Computed values

monoclinic Zn$_2$WO$_4$ (C2/c), silver incorporated on the zinc sublattice (AgZn), 1 in 8; optB86b-vdW (remark: doubtful: it includes the strain energy of another functional's geometry); substitution energy 1.16 eV
monoclinic Ta$_5$Cu (C2/m); r2SCAN+SOC; density of states within about 0.2 eV of the Fermi level 0.816 states/eV per atom
GaAlS$_3$, neutral gallium antisite on the aluminum site (GaAl) in a sheet, 20-atom cell, from the pure elements; MACE-MPA-0+D3(BJ) (machine-learned potential); formation energy 1.30 eV
monoclinic YInSe$_3$ (P2$_1$/m), (010) face, 6.2 Å film; GW (G0W0 from PBE); calculated band gap 3.25 eV
triclinic La$_6$P$_3$As$_2$Bi (P$\bar{1}$), neutral arsenic-site vacancy (VAs), 36-atom cell; DFT-HSE06 (remark: doubtful: a hybrid seldom loses a moment, so this one has probably kept a false state from its start); calculated gap between filled and empty levels 0.000 eV; net spin moment of the cell 0.000 μB; largest spin moment on one atom 0.000 μB
monoclinic ordered Fe$_5$Ga$_{0.5}$Al$_{2.5}$ (C2), neutral iron antisite on the aluminum site (FeAl) (next to 10 Fe), 32-atom cell, from the pure elements; DFT-r2SCAN (remark: doubtful: the cells may differ in a second way, such as a distortion that only some of them made, so their differences needn't come from the stated change); formation energy 0.55 eV
KSb2Se4 (P-1), S substituting for Se (site 1 of 4), 1 in 16; DFT-HSE06; calculated widest gap near the Fermi level 1.548 eV; calculated gap between filled and empty levels 1.548 eV
hexagonal strontium ferrite (SrFe$_{12}$O$_{19}$) (P6$_3$/mmc), neutral iron-site vacancy (VFe) (site 1 of 5), 64-atom cell, from the pure elements; BEEF-vdW (remark: doubtful: it includes the strain energy of another functional's geometry); formation energy 0.02 eV
monoclinic IrSnS$_4$ (P2/m), isolated sheet, 1 layer; HSE06+D3(BJ) (remark: doubtful: the cells may differ in a second way, such as a distortion that only some of them made, so their differences needn't come from the stated change); calculated band gap 0.00 eV
orthorhombic Ag$_2$HgGeS$_2$Te$_2$ (Fmm2); SevenNet-0 (machine-learned potential) (remark: doubtful: it relaxed to a cell whose proportions differ from the given one's by over 8%); volume 28.4 Å³ per atom
tetragonal lanthanum cobalt oxyphosphide (LaCoPO) (P4/nmm), (100) face, 7.8 Å film; DFT-HSE06 (remark: doubtful: a missing or small moment may come from starting with too little spin, or none); net magnetic moment 0.00 μB per atom
tetragonal NbRuPt$_2$ (P4/mmm), copper incorporated on the platinum sublattice (CuPt), 12.5% Cu; DFT-r2SCAN; lattice constant a 3.844 Å; lattice constant c 4.052 Å; mean distance from the doped site to its 12 nearest neighbours 2.737 Å; change in volume per atom -1.146 %
BiNbO4 (P-1), Si substituting for O (site 6 of 8), 1 in 16; DFT-HSE06; substitution energy 6.77 eV
hexagonal Hf$_{10}$In$_3$Sb$_3$ (P$\bar{6}$2m), neutral oxygen interstitial defect (O$_{\mathrm{i}}$), 32-atom cell, from the pure elements; N12 (remark: doubtful: it includes the strain energy of another functional's geometry); formation energy -4.76 eV
tetragonal Ca$_2$Pd$_4$Ga$_3$Sn (P$\bar{4}$m2), neutral tin antisite on the palladium site (SnPd) (site 2 of 3), 30-atom cell; DFT-r2SCAN; density of states within about 0.4 eV of the Fermi level 0.424 states/eV per atom
hexagonal GdGa$_2$ (P6/mmm); DFT-PBEsol; volume 20.6 Å³ per atom [observed: volume 21.30 Å³/atom (diffraction)]
WMo2Ge6 (Fmmm), (001) surface, 14.0 Å film; DFT-PBEsol; density of states within about 0.2 eV of the Fermi level 0.609 states/eV per atom
tetragonal SrAu$_4$ZnIn (I$\bar{4}$m2), neutral oxygen interstitial defect (O$_{\mathrm{i}}$), 28-atom cell; EV93; density of states within about 0.4 eV of the Fermi level 0.298 states/eV per atom
Ir7NiGe4 (C2/m); DFT-HSE06; density of states within about 0.4 eV of the Fermi level 0.399 states/eV per atom
tetragonal TiRu$_4$Al$_3$ (I4/mmm), manganese incorporated on the ruthenium sublattice (MnRu), 1 in 16; DFT-r2SCAN (remark: doubtful); substitution energy 0.35 eV
monoclinic ZnN$_2$H$_4$Te (P2$_1$), neutral hydrogen-site vacancy (VH) (site 4 of 4), 32-atom cell; Hartree-Fock (remark: doubtful: differences from other cells or methods may come from unequal k-meshes, smearings or other settings); largest spin moment on one atom 0.327 μB
hexagonal SrAu$_2$In (P6$_3$/mmc), (10$\bar{1}$0) face, 4.1 Å film; MACE-MPA-0 (machine-learned potential); surface energy 0.74 J/m²
tetragonal Ba$_2$Zn$_7$Al (P$\bar{4}$m2), gold incorporated on the zinc sublattice (AuZn) (site 4 of 5), 14.3% Au; WC; density of states within about 0.4 eV of the Fermi level 0.600 states/eV per atom
tetragonal TiIrGa$_5$ (P4/mmm), tin incorporated on the gallium sublattice (SnGa) (11-fold site), 1 in 20; DFT-HSE06 (remark: doubtful: the cells may differ in a second way, such as a distortion that only some of them made, so their differences needn't come from the stated change); density of states within about 0.4 eV of the Fermi level 0.245 states/eV per atom